Calculated properties

Hf2N4TiZr [Cm, no. 8] by DFT-PBE (remark: doubtful: it includes the strain energy of another functional's geometry) → E_f -1.80 eV per atom
S6Se2VW3 [P3m1, no. 156] by DFT (r2SCAN) (remark: doubtful: it includes the strain energy of another functional's geometry) → E_f -0.84 eV per atom
O6PbSnY2 [R32, no. 155] by optB88-vdW → E_f -2.56 eV per atom
Al7As4P3 [C2, no. 5] by SevenNet-l3i5 (machine-learned potential) → E_f -0.57 eV per atom
Ag6ClHS2 [C2, no. 5] by DFT-PBEsol → E_f -0.05 eV per atom
CN2Ti2V [C2/m, no. 12], C2/m-type ordering by DFT-PBEsol → E_f -1.42 eV per atom
Lu4PtAuAg2 [R-3m] by PET-OMAD-S (machine-learned potential) → E_f -0.73 eV per atom
InGaAs2 [C2], C2 order by PBEsol+D3(BJ) (remark: doubtful: it includes the strain energy of another functional's geometry) → E_f -0.16 eV per atom
TiW2NbC4 [Pmm2] by MACE-MPA-0 (machine-learned potential) → E_f -0.22 eV per atom
MoN3P [Amm2, no. 38] by DFT-PBE (remark: doubtful: it includes the strain energy of another functional's geometry) → E_f -0.30 eV per atom
AlCo2Fe [Cmcm, no. 63] by DFT-PBE (remark: doubtful: it includes the strain energy of another functional's geometry) → E_f -0.33 eV per atom [expt.: AlCo2Fe (alloy, Pm-3m): formation enthalpy -90 kJ/mol (298 K, high-temperature direct synthesis calorimetry)]
orthorhombic magnesium silicon nitride by PET-OMat-S (machine-learned potential) → E_f -1.23 eV per atom
Al3As2Sb [P3m1, no. 156] by PET-OMAD-S (machine-learned potential) → E_f -0.30 eV per atom
In2Sc4N3Sb3 [P3m1] by rVV10 → E_f -0.62 eV per atom
MgO3Ru [R-3, no. 148] by MACE-MPA-0 (machine-learned potential) → E_f -1.71 eV per atom
zinc tin diarsenide (ZnSnAs2) [P3m1, no. 156] by DFT-PBE → E_f -0.14 eV per atom [expt.: ZnSnAs2 (I-42d): formation enthalpy -58.6 kJ/mol]